Calculated properties

Calculations on MgSiO₃ [R32] with PBEsol yield a bulk modulus of 216 GPa. Experiment gives MgSiO3 (orthorhombic perovskite, Pnma) a bulk modulus of 254 GPa.
Calculations on MgGa2GeN4 [I-4] (-1.5% biaxial strain in the (110) plane) with PBEsol yield a lowest optical phonon at the zone centre (negative if imaginary) of 199.7 cm⁻¹ and a mean electronic relative permittivity of 5.564.
Calculations on ZrSeTe [P-6m2] with rev-vdW-DF2 yield a density of 5.955 g/cm³, a mean distance to the nearest neighbour of 2.820 Å, a lattice constant a of 3.781 Å, a lattice constant c of 13.41 Å and a mean distance from the Zr site to its 6 nearest neighbours of 2.820 Å.
Calculations on Zr4In2BO [P-3m1] (on the lattice of Ti4In2BO) with PBEsol yield a mean distance to the nearest neighbour of 2.368 Å and a mean distance from the Zr site to its 3 nearest neighbours of 2.203 Å.
With LDA, we obtain for ordered ZnS₀.₅Se₀.₅ [P3m1] (+1% biaxial strain parallel to (0001)) a calculated smallest direct gap of 1.624 eV.
With PBE, we obtain for TaLi₇O₆ [R3] (under uniaxial strain of -0.75% in the [1-100] direction) (remark: doubtful) a mean electron mass of 2.42 electron masses.
With AM05, we obtain for CuAl [R-3m] (under uniaxial strain of +1% in the [0001] direction) a density of states within about 0.2 eV of the Fermi level of 0.331 states/eV per atom and a mean Fermi velocity of 9.222 10⁵ m/s.
With PET-MAD-S 1.6+D3(BJ) (machine-learned potential), we obtain for AlB₅N₅P [Cm] (shear strain of +0.75% between the [100] and [010] directions) an energy relative to the unstrained cell of 0.198 meV/atom and a shear stress of 1.236 GPa.
Calculations on RuBiO₃ [R3c] with PBE yield a bulk modulus of 144 GPa.
Calculations on TaInSr₂O₆ [C2/m] with LDA yield a calculated smallest direct gap of 3.692 eV. Experiment gives TaInSr2O6 (P21/c) a band gap of 3.84 eV (powder, diffuse reflectance).
Calculations on Al₃As₂P [P3m1] with PBEsol yield a density of 3.282 g/cm³, a mean distance to the nearest neighbour of 2.413 Å, a lattice constant a of 3.967 Å, a lattice constant c of 9.719 Å and a mean distance from the Al site to its 4 nearest neighbours of 2.430 Å.
With PBEsol, we obtain for C₃Si₂ [R3m] (+1% biaxial strain parallel to (0001)) a calculated band gap of 0.37 eV.
Calculations on PbHfGeSiO₈ [P2] with PBEsol yield a volume of 10.6 Å³ per atom.
Calculations on WRuN2 [Pmm2] with WC yield a density of states within about 0.2 eV of the Fermi level of 0.528 states/eV per atom and a mean Fermi velocity of 3.139 10⁵ m/s.
With CHGNet 0.3.0 (machine-learned potential), we obtain for FeNiB2 [Pmn21] a volume of 8.0 Å³ per atom.
Calculations on SnNi₂Ag [Fm-3m] with SevenNet-l3i5 (machine-learned potential) yield a volume of 14.9 Å³ per atom.
Calculations on Ruddlesden–Popper Ti₂Sr₃O₇ with PBE yield a mean electron mass of 0.62 electron masses.
With PBE+D3(BJ), we obtain for ordered In₀.₅Ga₀.₅N [R3m] a volume of 13.8 Å³ per atom.
With PBE, we obtain for Ta₃Ge₂Si₄ [C2] (under uniaxial strain of +1% in the [100] direction) a volume of 15.3 Å³ per atom.
With EAM (force field), we obtain for NiPt₂Pd [Pmmm] a lowest optical phonon at the zone centre (negative if imaginary) of 72.31 cm⁻¹.
Calculations on ordered Sn₀.₇₅Ge₀.₂₅Se₂ [P2/m] (under uniaxial strain of -1% in the [100] direction) with PBE+D3(BJ) yield a longest distance from Ge to its first shell of neighbours of 2.632 Å and a mean transverse strain of 0.324 %.
Calculations on ZrSi5C6 [P3m1] with r2SCAN yield an energy of formation of -0.23 eV per atom.
Calculations on GeSiP₂O [Cc] with PBEsol yield a mean electron mass of 0.39 electron masses.
Calculations on SiGe [Pmm2] (+1.5% biaxial strain in the (001) plane) with LDA yield a volume of 21.3 Å³ per atom.
With HSE06@PBE, we obtain for GeSi3O8 [Cmmm] (-1.5% biaxial strain in the (001) plane) a calculated band gap of 6.14 eV.
Calculations on a two-dimensional (2D) nanosheet of HgGeTe₂ (+2.4% equibiaxial in-plane strain) with PBEsol yield a mean distance to the nearest neighbour of 2.723 Å, a height between the outermost atoms of 4.804 Å, a shortest distance from Ge to its first shell of neighbours of 2.662 Å and a longest distance from Ge to its first shell of neighbours of 2.846 Å.
With PET-OMAD-S+D3(BJ) (machine-learned potential), we obtain for tetradymite-type Sb₂SeTe₂ (-0.8% biaxial strain parallel to (0001)) a lowest optical phonon at the zone centre (negative if imaginary) of 52.49 cm⁻¹.
Calculations on VReS3Se [P3m1] (on the lattice of MoReS3Se) with optB88-vdW yield a net moment of 0.19 μB per atom.
With PBE, we obtain for cubic perovskite ZnRbF₃ (+1% biaxial strain parallel to (111)) a calculated band gap of 3.66 eV.
With LDA, we obtain for B2 AuMg a density of states within about 0.2 eV of the Fermi level of 0.264 states/eV per atom and a mean Fermi velocity of 13.14 10⁵ m/s.
With GLLB-SC, we obtain for Ti₂BiLiO₆ [R3] a calculated smallest direct gap of 4.453 eV.
Calculations on DyZnTl [P63/mmc] with r2SCAN+D3(BJ)-ATM yield a net moment of 1.70 μB per atom.